{"formula": "thallium(III) selenide", "sg": "#15", "xc": "hybrid DFT (HSE06)", "theoretical direct gap Eg,dir [eV]": 1.384}
{"formula": "fluorite-type radium fluoride(110)", "case": "9.0 Å film", "xc": "hybrid DFT (HSE06)", "theoretical direct gap Eg,dir [eV]": 6.919}
{"formula": "Cs2PoI6(111)", "sg": "#225", "case": "20.3 Å film", "xc": "hybrid DFT (HSE06)", "theoretical direct gap Eg,dir [eV]": 2.574}
{"formula": "AgZnAsO4", "sg": "#82", "xc": "r2SCAN+rVV10", "theoretical direct gap Eg,dir [eV]": 1.910}
{"formula": "lithium oxide(001)", "sg": "#136", "case": "4.6 Å film", "xc": "SCAN", "theoretical direct gap Eg,dir [eV]": 3.316}
{"formula": "Ge2Si5C(010)", "sg": "#8", "case": "7.3 Å film", "xc": "hybrid DFT (HSE06)", "theoretical direct gap Eg,dir [eV]": 0.948}
{"formula": "MgLuAlO4", "sg": "R3m", "case": "(11-20) surface, 6.7 Å film", "xc": "optB88-vdW", "theoretical direct gap Eg,dir [eV]": 3.562}
{"formula": "LaAuS2(010)", "sg": "#12", "case": "11.5 Å film", "xc": "mTASK", "theoretical direct gap Eg,dir [eV]": 2.583}
{"formula": "InGa2Sb3", "sg": "#36", "xc": "DFT (r2SCAN)", "theoretical direct gap Eg,dir [eV]": 0.146}
{"formula": "ordered CdS0.4Se0.6", "sg": "#44", "xc": "HSEsol", "theoretical direct gap Eg,dir [eV]": 1.468}
{"formula": "Rb2CdFCl3(010)", "sg": "#71", "case": "12.9 Å film", "xc": "HSE12s", "theoretical direct gap Eg,dir [eV]": 5.058}
{"formula": "AuSnSbTe3", "sg": "P21/m", "case": "(010) surface, 6.4 Å film", "xc": "HISS", "theoretical direct gap Eg,dir [eV]": 1.013}
{"formula": "Sr2Pb(001)", "sg": "#62", "case": "20.2 Å film", "xc": "hybrid DFT (HSE06)", "remark": "doubtful: the gap is so narrow that the bands may be crossed or inverted", "theoretical direct gap Eg,dir [eV]": 0.123}
{"formula": "ordered AlP0.5As0.5", "sg": "#122", "xc": "HISS", "theoretical direct gap Eg,dir [eV]": 2.467, "harmonic average of the effective mass of holes over crystal directions [m_0]": 0.310}
{"formula": "Ca2MgO3(001)", "sg": "#71", "case": "9.8 Å film", "xc": "HSEsol", "theoretical direct gap Eg,dir [eV]": 3.219}
{"formula": "BaTiS4(001)", "sg": "#15", "case": "8.3 Å film", "xc": "hybrid DFT (HSE06)", "theoretical direct gap Eg,dir [eV]": 2.348}
{"formula": "CdO", "sg": "P63/mmc", "case": "(10-11) surface, 8.2 Å film", "experimental value": "CdO (Fm-3m): smallest direct gap 2.29 eV (polycrystal, optical, degenerate n-type, annealed at 1000 C, Burstein-shifted, photocurrent spectroscopy)", "xc": "hybrid DFT (HSE06)", "theoretical direct gap Eg,dir [eV]": 1.677}
{"formula": "CuGa2AsSe2(010)", "sg": "#36", "case": "10.3 Å film", "xc": "hybrid DFT (HSE06)", "theoretical direct gap Eg,dir [eV]": 1.638}
{"formula": "AuGaS2(11-20)", "sg": "#166", "case": "7.2 Å film", "xc": "optB86b-vdW", "theoretical direct gap Eg,dir [eV]": 2.174}
{"formula": "HC2N3", "sg": "Cmc21", "case": "(110) surface, 11.6 Å film", "xc": "HSE12s", "theoretical direct gap Eg,dir [eV]": 4.946}
{"formula": "Sr2Bi2O2Te3(010)", "sg": "#12", "case": "8.5 Å film", "xc": "vdW-DF2", "theoretical direct gap Eg,dir [eV]": 0.839}
{"formula": "MgHgS2", "sg": "Cm", "case": "(010) surface, 10.3 Å film", "xc": "hybrid DFT (HSE06)", "theoretical direct gap Eg,dir [eV]": 2.640}
{"formula": "ordered LiTe0.5S1.5", "sg": "#14", "experimental value": "band gap 1.95 eV (powder, diffuse reflectance)", "xc": "hybrid DFT (HSE06)", "theoretical direct gap Eg,dir [eV]": 1.288}
{"formula": "Cs2Ga3(101)", "sg": "#139", "case": "5.8 Å film", "xc": "WC", "theoretical direct gap Eg,dir [eV]": 0.502}
{"formula": "ordered Cs0.2Rb0.8Br(110)", "sg": "#139", "case": "13.9 Å film", "xc": "hybrid DFT (HSE06)", "theoretical direct gap Eg,dir [eV]": 5.252}
{"formula": "Mg3BN3", "sg": "P63/m", "case": "(0001) surface, 11.2 Å film", "xc": "sX-LDA", "theoretical direct gap Eg,dir [eV]": 2.776}
{"formula": "La3NOS2(100)", "sg": "#12", "case": "7.8 Å film", "xc": "DFT (PBEsol)", "theoretical direct gap Eg,dir [eV]": 1.232}
{"formula": "SiBiTe3", "sg": "#162", "case": "isolated sheet, 2 layers", "experimental value": "bulk SiBiTe3 (R-3): band gap 0.25 eV (infrared absorption edge)", "xc": "HSE06+D3", "theoretical direct gap Eg,dir [eV]": 1.832, "harmonic average of the effective mass of holes over crystal directions [m_0]": 0.631}
{"formula": "scandium(III) telluride(010)", "sg": "#71", "case": "8.7 Å film", "xc": "hybrid DFT (HSE06)", "theoretical direct gap Eg,dir [eV]": 1.438}
{"formula": "Pb6S5Te", "sg": "#10", "xc": "hybrid DFT (HSE06)", "theoretical direct gap Eg,dir [eV]": 0.711}
{"formula": "Pb4CdS3Se2(11-20)", "sg": "#160", "case": "6.2 Å film", "xc": "HISS", "remark": "doubtful: the cell's symmetry or starting geometry may have kept it from a lower structure", "theoretical direct gap Eg,dir [eV]": 1.523}
{"formula": "Ca3TaN3(001)", "sg": "#63", "case": "10.2 Å film", "xc": "BLYP", "theoretical direct gap Eg,dir [eV]": 0.781}